GGA-PBEsol run on Co-Cu compound CoCu2 (space group P-3m1) (remark: doubtful: it includes the strain energy of another functional's geometry) finished: ΔE_f = 0.1 eV atom⁻¹
GGA-PBE run on MoV3O8 (space group Cm) finished: cell volume per atom = 12 Å³ per atom
GGA-PBE run on ordered Zr0.5Ti0.5Si2 (space group F222) finished: electronic density of states near the Fermi level (within about 0.4 eV) = 0.362 states/eV per atom
PBE+D3(BJ) run on SnGeSi2O8 (space group P1) finished: cell volume per atom = 16 Å³ per atom
PW91 run on Hf3As2S3(10-10) slab (space group P-62m), 18.6 Å thick film finished: electron work function = 4.2 eV
GGA-PBE run on Co3Cu (space group Pm-3m) finished: magnetic moment = 1.3 μB per atom
PET-OMat-S (machine-learned potential) run on Pd-Au-Ag compound Pd3Au2Ag (space group Amm2) finished: cell volume per atom = 17 Å³ per atom
LDA (VWN) run on Pt-Al compound PtAl, (001)-oriented film, around 7 angstroms thick, outermost aluminum swapped out for germanium finished: electronic density of states near the Fermi level (within about 0.2 eV) = 0.383 states/eV per atom
GGA-PBE run on Na-In compound NaIn (space group Pm-3m) finished: ΔE_f = -0.1 eV atom⁻¹
PW91 run on Mg-Ti-Cu compound MgTiCu2 (space group P4/mmm) finished: electronic density of states near the Fermi level (within about 0.4 eV) = 0.691 states/eV per atom, spin polarisation near the Fermi level = 12.99 %, largest single-site spin moment (m_max) = 0.383 Bohr magnetons
r²SCAN run on Pt2Pd2GeSi3 (space group Pm), substitutional Au impurity at the Pt site (AuPt) (next to 3 Ge, 4 Pd and 3 Si), with 25% gold finished: unit-cell parameter a = 5.684 Å, b-axis length = 3.590 Å, c-axis length = 12.20 Å, average distance from the impurity site to the 10 nearest atoms = 2.757 Å, volume change per atom = 1.723 %
GGA-PBEsol run on GaAlInP3 (gallium aluminum indium phosphide) (space group P3m1) finished: cell volume per atom = 22 Å³ per atom
HSE run on cubic aluminum arsenide finished: calculated E_g = 2.2 eV [experimental value: band gap = 2.17 eV (300 K, indirect)]
PBE+D3(BJ) run on MoReS3Te (space group P3m1), neutral Te vacancy defect (VTe), 24-atom supercell finished: average outward movement of the atoms coordinating the defect site = -0.078 Å, greatest distance moved by any host atom = 0.078 Å
rSCAN run on Al3In2GaTe3Se3, sheet (remark: doubtful: it includes the strain energy of another functional's geometry) finished: ΔE_f = -0.6 eV atom⁻¹
PET-MAD-S 1.6 (machine-learned potential) run on B2 MgAu (space group Pm-3m) finished: Hill-averaged shear modulus G_H = 29.06 GPa, VRH Young's modulus = 77.34 GPa, elastic stiffness c11 = 92.19 GPa, elastic stiffness c12 = 68.05 GPa, elastic stiffness c44 = 51.61 GPa, polycrystalline Poisson's ratio ν (Hill average) = 0.331
GGA-PBE run on ordered W0.8Mo0.2, (100)-oriented film, ~13 Å thick ({211} of the parent cubic lattice), outermost W replaced by Nb finished: electron work function = 3.6 eV
GGA-PBE run on YAlSi (yttrium aluminum silicide) (space group Cmcm), (110)-oriented surface, 7.5 Å thick film finished: electron work function = 3.9 eV
HSE06@PBE run on CdZnSSe (space group Cm), neutral Zn interstitial (Zn_i), 36-atom supercell (remark: doubtful) finished: calculated largest E_g near the Fermi energy = 0.726 eV [experimental value: Cd0.5Zn0.5S0.5Se0.5 (wurtzite, P63mc): band gap = 2.43 eV (film, 300 K, optical transmission)]
r²SCAN run on TiAs2 (space group Pnnm), (010) surface, 3.3 Å film (remark: doubtful) finished: electronic density of states near the Fermi level (within about 0.2 eV) = 0.434 states/eV per atom
SevenNet-0 (machine-learned potential) run on LiPd2AsO4 (space group P4/nmm) finished: cell volume per atom = 13 Å³ per atom
PET-MAD-S 1.6 (machine-learned potential) run on Ca3Hg3As2P (space group P-6) finished: cell volume per atom = 23 Å³ per atom
r²SCAN run on SnSi2Ge3 (space group P3m1) finished: electronic density of states near the Fermi level (within about 0.4 eV) = 0.056 states/eV per atom
GGA-PBE run on Ag-Al compound Ag5Al (space group P2/m) finished: electronic density of states near the Fermi level (within about 0.4 eV) = 0.294 states/eV per atom